DFT results

| crystal | symmetry | case | observed | functional | volume per atom [Å3/atom] |
|---|---|---|---|---|---|
| tetragonal Ba2YFe3O8 | #123 | - | - | r²SCAN | 13.0 |
| ZrTe5 | Cmcm | -0.75% uniaxial strain along [001] | - | PET-MAD-S 1.6+D3(BJ) (machine-learned potential) | 33.1 |
| trigonal ZnIn2GeO6 | #164 | - | - | BEEF-vdW | 13.7 |
| pyrochlore bismuth stannate | - | -2% biaxial strain in the (110) plane | - | GGA-PBEsol | 13.3 |
| C5H7Cl2N5 | Pnma | - | volume = 10.73 Å³/atom (150 K, diffraction) | r²SCAN+D3(BJ)+SOC | 10.6 |
| monoclinic Mg8Pd2Ag4SnSi | #12 | at 6 GPa | - | PET-MAD-S 1.6 (machine-learned potential) | 16.6 |
| tetragonal iron digermanide (FeGe2) | #123 | no spin | - | GGA-PBEsol | 14.1 |
| monoclinic Mo2WAl3O12 | #12 | - | - | GGA-PBEsol | 10.0 |
| tetragonal lanthanum tantalate (LaTaO4) | #88 | at 20 GPa | LaTaO4 (Cmc21) at ambient pressure: volume = 13.70 Å³/atom (diffraction) | GGA-PBEsol | 12.0 |
| cubic tetracobalt nitride (Co4N) | #221 | +1.5% biaxial strain in the (001) plane | - | r²SCAN | 10.4 |
| Fe2CoNi5 | Pmmm | - | - | SevenNet-0 (machine-learned potential) | 11.1 |
| orthorhombic SrB2S4 | #66 | - | SrB2S4 (R-3): volume = 21.93 Å³/atom (diffraction) | BEEF-vdW | 20.0 |
| monoclinic Ag2Al2S3Te | #5 | +1.6% uniaxial strain along [001] | - | PET-MAD-S 1.6 (machine-learned potential) | 23.4 |
| rhombohedral GaBPAs | #160 | - | - | r²SCAN | 17.0 |
| monoclinic Ga2AlN3 | #8 | Cm order with 39% unlike pairs | - | DFT-LDA | 10.9 |
| orthorhombic CdHgZn3Se5 | #44 | +3% biaxial strain in the (001) plane | - | r²SCAN | 25.7 |
| cubic molybdenum monocarbide | #225 | - | - | DFT-LDA | 10.1 |
| trigonal NaBaLaBr6 | #143 | - | - | HSE | 30.9 |
| tetragonal SrCuTeF | #129 | - | - | PET-MAD-S 1.6+D3(BJ) (machine-learned potential) | 20.3 |
| rhombohedral LuInSe2 | #160 | - | - | r²SCAN | 27.6 |
| monoclinic AgCdAlTe3 | #8 | -0.8% biaxial strain in the (001) plane | - | r²SCAN | 32.0 |
| tetragonal CaPdSn6 | #123 | - | - | PET-OMAD-S (machine-learned potential) | 27.1 |
| monoclinic CaSn2O5 | #15 | - | - | HSE | 14.1 |
| tetragonal Fr2AsOF5 | #107 | at 3 GPa | - | r²SCAN | 19.4 |
| orthorhombic Sn2Ge3S5 | #71 | - | - | MS-B86bl | 21.8 |
| Ti2MnIr2PdAl2 | P-4m2 | +1.6% biaxial strain in the (001) plane | - | MACE-MPA-0 (machine-learned potential) | 14.4 |
| monoclinic C4H3Cl2NS | #14 | - | volume = 15.05 Å³/atom (293 K, diffraction) | HSE06+D3(BJ) | 14.5 |
| tetragonal In2SbAl2P5 | #119 | - | - | GFN1-xTB (tight binding) | 24.5 |
| tetragonal ScAgCu2F8 | #82 | +3.6% biaxial strain in the (001) plane | - | MACE-MPA-0 (machine-learned potential) | 13.1 |
| monoclinic Ag8In2Sb | #12 | - | - | r²SCAN | 19.9 |
| tetragonal TiMoIr4Ag2 | #115 | - | - | r²SCAN | 15.0 |
| tetragonal MgHgPb2As4 | #82 | - | - | GGA-PBEsol | 29.4 |